Computed values

When a (001) slab of Ba₂MgTi₃O₉ (space group P4/mmm, tetragonal) is calculated with HSE06, as a correction to r2SCAN+rVV10 (remark: a learned potential puts a cut that couldn't be used 0.29 J/m² lower; the crystal distorts in a learned potential), the HSE06 ionisation potential (IP) is 7.51 eV and the EA (HSE06) is 4.25 eV. We ran r2SCAN+U on a (010) slab of K₂Mn₃F₈ (space group Cmmm, orthorhombic) and found that its surface energy σ is 0.4 J m⁻². We ran r2SCAN meta-GGA on NiAuSn2 (space group P-3m1) and found that its net magnetization is 0.0 μ_B/atom. We ran r2SCAN meta-GGA on La₃₆NbW₅O₇₂ (space group P1̄, triclinic) and found that its E_form is -3.5 eV atom⁻¹. When CaMoO4 (I41/a) is measured, the band gap is 3.79 eV (tetragonal scheelite, powder, UV-vis diffuse reflectance) and the density is 4255 kg/m³, or 4.255 g/cm³ (tetragonal 4/m, single crystal). When scheelite-type CaMoO₄ is calculated with HSE06 hybrid DFT, the theoretical minimum direct band gap is 5.07 eV, the density ρ is 4.22 g cm⁻³ and the signed distance to the hull of all other phases (positive above) is -148 meV/atom. We ran r2SCAN+rVV10 on the (100) surface of K2AuSb (space group Cmcm) and found that its surface energy σ is 0.3 J m⁻². In experiments on LiInO2 (I41/amd), the optical gap is 4.0 eV (from a Tauc plot, at an unstated temperature, by diffuse reflectance, on a powder). When LiInO₂ (space group R3̄m, rhombohedral) is calculated with HSE06 hybrid DFT, the theoretical bandgap is 4.0 eV. When KTlSnSe₅ (space group I4/mcm, tetragonal) is calculated with HSE06 hybrid DFT, the theoretical minimum direct band gap is 1.20 eV and the bandgap calculated with spin–orbit coupling (SOC) is 1.14 eV. We ran the study of doping limits (r2SCAN+rVV10, against HSE06's band edges) on AlAsO3 (space group R-3) and found that its n-type Fermi-level limit below EC is 1.45 eV and its p-type pinning energy relative to the VBM is 0.50 eV. When a dilute Pt solute in ZrSi2 (space group Cmcm) is calculated with r2SCAN meta-GGA, the solution energy of Pt is -0.88 eV, the solution energy of Pt referenced to its chemical potential at saturation is 0.87 eV and the volume change per Pt solute atom is 1.7 Å³. When the neutral copper vacancy in wurtz-stannite Cu₂CdSnS₄ is calculated with r2SCAN meta-GGA, the change in total supercell magnetisation on introducing a vacancy is 0.00 μB. When AgMgGaSe₃ (space group Cm, monoclinic) is calculated with HSE06 hybrid DFT, the theoretical minimum direct band gap is 1.32 eV and the bandgap calculated with spin–orbit coupling (SOC) is 1.26 eV. We ran r2SCAN meta-GGA on a (112) slab of Ho₂Co₂Ga (space group Immm, orthorhombic) and found that its surface energy σ is 1.4 J m⁻². We ran r2SCAN+rVV10 on CuSbS₃ (space group R3̄, rhombohedral) and found that its E_form is -0.2 eV atom⁻¹. We ran r2SCAN meta-GGA on MgSb₄O₈ (space group P1, triclinic) and found that its net magnetization is 0.0 μ_B/atom. When LuNiBC (P4/nmm) is measured, the band gap is 0 eV (a metal, no gap). We ran r2SCAN meta-GGA on LuNiBC (space group P4/nmm, tetragonal) and found that its theoretical bandgap is 0.0 eV.